First-principles data

BaAuZnIn(11-20) slab (R3m, #160), 6.8 Å film | DFT (r2SCAN) | mean distance to the nearest neighbour 2.835 Å | distance between the film's outermost nuclei 5.230 Å | shortest distance between two atoms 2.578 Å
MgLaScIn (F-43m, #216) | HSE12 | density of states within about 0.4 eV of the Fermi level 0.512 states/eV per atom
wurtzite-stannite Cu2HgSiS4, Cr atom occupying a Hg lattice site (Cr(Hg)), 1 in 4 | hybrid DFT (HSE06) (remark: doubtful) | computed widest gap near the Fermi level 1.537 eV
24R-SiC, Ge atom occupying a C lattice site (Ge(C)) (site 3 of 8), 3.12% Ge | sX-LDA | computed widest gap near the Fermi level 0.467 eV | computed gap between filled and empty levels 0.467 eV [expt.: undoped SiC (24-layer polytype, R3m): band gap = 2.73 eV (the lowest indirect exciton gap, at an unstated temperature)]
IrSbAs(001) slab (P21/c, #14), 14.7 Å film | DFT-PBEsol | computed band gap 0.00 eV [expt.: bulk IrSbAs (phase not stated): band gap = 0.4 eV (ceramic, approximate thermal gap, sintered sample, data up to 800 K, resistivity versus temperature)]
Nb10Sn7 (P-31m, #162), neutral interstitial Nb (Nb(i)), 34-atom cell | DFT (r2SCAN) | density of states within about 0.4 eV of the Fermi level 0.583 states/eV per atom
BaCuAsS4 (I-4), neutral As-on-Cu antisite, 28-atom cell, from the pure elements | r²SCAN+D3(BJ)-ATM | formation energy 0.70 eV
α-Ga2O3 (R-3c, #167), Ta atom occupying a Ga lattice site (Ta(Ga)), 1 in 16 | B1WC (remark: doubtful: the moment doesn't fit the electron count, so bands are partly filled on this k-mesh) | computed widest gap near the Fermi level 3.861 eV | computed gap between filled and empty levels 0.000 eV | net spin moment of the cell 1.75 μB | largest spin moment on one atom 1.184 μB [expt.: undoped Ga2O3 (α, corundum, R-3c): band gap = 5.1 eV]
In2Al2PSb3 (Pm, #6) | DFT (r2SCAN) | lattice constant a 7.562 Å | lattice constant b 4.368 Å | lattice constant c 7.620 Å
Mg2SeI2 (P-3m1, #164), 2D slab, 3 layers | SevenNet-l3i5+D3(BJ) (machine-learned potential) | cleavage energy 0.24 J/m2
Co2PtNi3Al6, thin (100)-oriented layer, about 12 Å thick ({102} on the underlying tetragonal axes), with Ir for the outermost Co | hybrid DFT (HSE06) | computed band gap 0.00 eV
LiBaBi(100) slab (P4/nmm, #129), 10.0 Å film | hybrid DFT (HSE06) | ionization potential 3.19 eV
orthorhombic CsO4I (Pnma), (001) surface, 14.4 Å film | DFT-PBEsol | electron affinity 4.67 eV
CoC4N2H4Cl2, neutral N antisite on the C site (N(C)) in a sheet, 26-atom cell | HSEsol (remark: doubtful) | electron affinity 3.71 eV
PdNiGe (P4/nmm, #129), Au atom occupying a Ni lattice site (Au(Ni)), 1 in 8 | DFT (r2SCAN) | substitution energy 1.58 eV
RuN2 (Pnnm), (100) surface, 8.1 Å film | hybrid DFT (HSE06) | density of states within about 0.2 eV of the Fermi level 0.281 states/eV per atom